Calculated properties

Crystal  Symmetry  Case  Theory  Remark  Lattice constant c [Å]  Density ρ [g/cc]  Mean nearest-neighbor separation [Å]  Minimum first-shell distance around Mn [Å]  Longest Mn–X distance (X = first-shell neighbor) [Å]  Perpendicular strain ε_⊥ along the (10-10) normal [%]  observed
2H-barium manganite  P6_3/mmc  ε_biax = +1% in the (10-10) plane  DFT-PBEsol  not the ground state  4.901  5.819  2.090  1.905  1.906  -0.535  unstrained BaMnO3 (P63/mmc): a = 5.699, c = 4.815 Å (diffraction); unstrained BaMnO3 (β, hexagonal, P63/mmc): density = 6.11 g/cm³ (X-ray density)